Computed values

When a (100)-oriented surface of Au2 Se4 Si1 Sr1 in No. 23 (6.6 Å film) is calculated with HSE06 hybrid DFT, the computed smallest direct gap is 3.307 eV. We ran HSE06 hybrid DFT on a (110)-oriented surface of Se8 Sn2 Zr3 in No. 12 (13.3 Å film) and found that its computed smallest direct gap is 1.332 eV. When a (11-20)-oriented surface of Ge3 Se3 Sn1 Te1 in No. 160 (6.1 Å film) is calculated with DFT-LDA, the computed smallest direct gap is 0.859 eV. We ran HSE06 hybrid DFT on a (010)-oriented surface of Ca1 Pb2 Te3 in No. 71 (6.4 Å film) and found that its computed smallest direct gap is 1.919 eV. When a (11-20)-oriented surface of Cd3 Hg1 S5 Zn1 in No. 160 (4.1 Å film) is calculated with r2SCAN+D3(BJ)-ATM, the computed smallest direct gap is 2.291 eV. When the (101) surface of Cu2ZnCl4 in I-42m (4.7 Å film) is calculated with SOGGA, the computed smallest direct gap is 2.058 eV. We ran r2SCAN+D3(BJ) on a 2D sheet of Ge1 I2 La2 in No. 164 (1 layer) and found that its computed smallest direct gap is 0.660 eV. We ran HSE06 hybrid DFT on Zn5S2SeTe2 in I-4m2 and found that its computed smallest direct gap is 1.935 eV. We ran HSE03 on the (100) surface of Mg2Cd3Te5 in C2 (10.2 Å film) and found that its computed smallest direct gap is 1.746 eV. When Cd0.6Mg0.4Te (alloy, F-43m) is measured, the band gap is 2.35 eV (film, 5 K). We ran HSE06 hybrid DFT on the (110) surface of LiPF6 in Fm-3m (12.9 Å film) and found that its computed smallest direct gap is 9.443 eV. We ran HSE06 hybrid DFT on lead hafnium oxide in No. 148 (remark: doubtful: it relaxed to a cell whose proportions differ from the given one's by over 8%) and found that its computed smallest direct gap is 4.849 eV. Measurements on PbHfO3 (perovskite, Pbam) find a band gap of 3.4 eV (optical measurement). When Cd3STe2 in P3m1 is calculated with HSE06 hybrid DFT, the computed smallest direct gap is 0.987 eV.